When a sheet of Hf2SeTe3 (Pm) (2 layers) is calculated with rVV10, the electron work function is 4.91 eV. When the (100) surface of InAl2As2Sb (I-4m2) (4.2 Å film) is calculated with HSE03, the theoretical Eg (direct) is 1.919 eV. We ran SCAN+rVV10 on galena (lead sulphide) (Fm-3m, No. 225) and found that its cell volume per atom is 26.2 Å³ per atom. Experimentally, PbS (Fm-3m) has a volume of 26.15 Å³/atom (diffraction). When the beta-thorium disilicide (11-20) surface (12.3 Å film) is calculated with r²SCAN, the average distance from each atom to its closest neighbor is 2.601 Å, the film thickness (nucleus to nucleus) is 10.28 Å and the minimum nearest-neighbour distance is 2.347 Å. When the TiIrPdCu (110) surface (F-43m, No. 216) (6.4 Å film) is calculated with HSE12s, the electronic DOS in a window of about ±0.2 eV centered on the Fermi energy is 0.362 states/eV per atom. When Ru substituting for Al in PdAl2 (Fm-3m) (1 in 32) is calculated with optB88-vdW (remark: doubtful), the electronic DOS in a window of about ±0.4 eV centered on the Fermi energy is 0.402 states/eV per atom. We ran GGA-PBEsol on Te incorporated on the Se sublattice (TeSe) (site 2 of 2) in Cd3SSe2 (P31m, No. 157) (1 in 12) and found that its substitutional energy is 0.43 eV. We ran r²SCAN on a neutral Al-on-B antisite defect (AlB) in ScAl2B6 (P6/mmm, No. 191) (54-atom cell) and found that its mean radial displacement of the defect's first coordination shell (positive outward) is 0.196 Å and its max. displacement of host atoms is 0.202 Å.